Simulation summary

Formula	Space group	System	Theory	Remark	Result	lab value
Ga2 Mn1 Pt4 Re1	R-3m	-	DFT (PBEsol)	-	spin polarization ratio near the Fermi energy -8.16 %; highest spin magnetic moment among all atomic sites 3.622 Bohr magnetons	-
Co3 Pd1 Pt2	P3m1	lattice parameters set to Co₃PdNi₂ values	DFT (PBEsol)	-	spin polarization ratio near the Fermi energy -48.79 %; highest spin magnetic moment among all atomic sites 1.854 Bohr magnetons	-
iron(II) fluoride	P4₂/mnm	-	DFT (PBEsol)	not the ground state	spin polarization ratio near the Fermi energy -100 %; highest spin magnetic moment among all atomic sites 3.668 Bohr magnetons	ordered moment 4.05 μB (rutile, powder, for Fe, neutron diffraction)
Cu3 Li4 Nb1 O8	C2/m	+4.5% biaxial strain in (001), no Poisson relaxation	DFT (PBEsol)	-	spin polarization ratio near the Fermi energy -0.51 %; average in-plane normal stress (+ tensile, − compressive) 9.525 GPa	-
Cr1 La2 O6 V1	P4/mmm	-	DFT (PBE)	doubtful	spin polarization ratio near the Fermi energy 53.45 %	-
Cr1 N4 Ti2 W1	P-3m1	-	DFT (PBE)	not the ground state; doubtful	spin polarization ratio near the Fermi energy -15.95 %	-
nickel oxide	Fm-3m	-	DFT (PBEsol)	not the ground state; doubtful	spin polarization ratio near the Fermi energy -16.85 %; highest spin magnetic moment among all atomic sites 0.568 Bohr magnetons	ordered moment 2 μB (rock salt, for Ni)
Cu1 Mg3 S4	P-6m2	-	DFT (PBEsol)	-	spin polarization ratio near the Fermi energy -30.99 %	-